DFT results

compound  space group  case  experiment  theory  result
tetragonal Cu1 Ga1 Mg2 S4  I-42m, no. 121  -  -  r2SCAN+rVV10  shear modulus of elasticity 26 GPa; Young's modulus of elasticity 70 GPa
monoclinic Cr1 O7 Rb1 V2  P2/c, no. 13  -  -  DFT-r2SCAN  formation energy -2.5 eV per atom
orthorhombic disodium tellurate (Na2TeO4)  Pbcn, no. 60  -  volume = 13.22 Å³/atom (diffraction)  the RPA on the volume (on PBEsol's orbitals)  V_RPA 13.05 Å³ per atom
tetragonal Al1 Mn2 Si1  I4/mmm, no. 139  (112) slab  -  DFT-r2SCAN  workfunction 4.6 eV
orthorhombic Fe3 Ti5  Immm, no. 71  (031) slab  -  DFT-r2SCAN  surface energy per unit area 2.2 J m-2
MgAl2O4  Cmcm  -  MgAl2O4 (Fd-3m): cohesive energy = 6.101 eV per atom  diffusion Monte Carlo on cohesion (with LDA's fixed nodes)  atomisation energy per atom calculated with diffusion QMC 6.05 eV per atom
Ca2Ir2O7  Fd-3m  -  -  DFT-r2SCAN  mass per unit volume 7.24 g/cm^3; formation energy with respect to competing phases -13 meV atom⁻¹; atomization energy per atom 5.28 eV per atom; DOS(E_F) 0.44 per eV per atom
tetragonal Ca1 In5 Ni1  P4/mmm, no. 123  -  -  DFT-r2SCAN  formation energy -0.3 eV per atom
MnGaGe  P4/nmm  -  -  r2SCAN+DMFT at 600 K with a fixed double counting, paramagnetic  charge gap of the paramagnetic DMFT solution 0.0 eV; largest single-axis instantaneous local moment from dynamical mean-field theory 2.82 μ_B; largest long-time local moment (z component, paramagnetic DMFT) 2.26 μ_B
tetragonal ordered CdTe0.2S0.8  I-4m2, no. 119  -  -  derived from G0W0@HSE06  G₀W₀ quasiparticle gap opening relative to HSE06 0.51 eV
TeBrCl  P21/c  -  -  r2SCAN+rVV10  formation energy -0.4 eV per atom
hexagonal Cu1 Dy1 Sn1  P6_3mc, no. 186  -  -  DFT-r2SCAN  mass per unit volume 8.96 g/cm^3; formation energy with respect to competing phases -84 meV atom⁻¹; DOS(E_F) 0.12 per eV per atom